DFT results

| Crystal | Symmetry | Method | Remark | Volume per atom [Å^3/atom] | measured |
|---|---|---|---|---|---|
| GaInAlN3 | No. 12 | optB88-vdW | - | 10.6 | - |
| In3GaN4 | Cm | DFT (LDA) | - | 14.2 | - |
| CaMoO4 | No. 141 | MACE-MPA-0 (machine-learned potential) | - | 15.7 | CaMoO4 (I41/a): volume = 12.99 Å³/atom (298 K, diffraction) |
| Li4ZrTiSi2O10 | P4mm | rigid-ion Morse (force field) | doubtful: it relaxed to a cell whose proportions differ from the given one's by over 8% | 10.3 | - |
| TiAl2 | No. 65 | DFT-r2SCAN | - | 15.7 | volume = 16.09 Å³/atom (diffraction) |
| Au4AsP5 | No. 8 | DFT-r2SCAN | - | 19.6 | - |
| Li3PS2Se2 | No. 42 | PET-OMAD-S (machine-learned potential) | - | 20.7 | - |
| Pd4Se3O | I-42m | MACE-MPA-0 (machine-learned potential) | - | 19.1 | - |
| Y4MgZnSe8 | No. 216 | PET-OMAD-S (machine-learned potential) | - | 26.8 | - |
| rock-salt AlN | - | DFT-r2SCAN | - | 8.2 | AlN (P63mc): volume = 10.43 Å³/atom (diffraction) |
| WC-type ZrS | - | PET-MAD-S 1.6 (machine-learned potential) | - | 18.1 | ZrS (P4/nmm): volume = 19.88 Å³/atom (diffraction) |
| Li2MgTl | No. 225 | DFT-PBEsol | - | 18.5 | volume = 19.68 Å³/atom (diffraction) |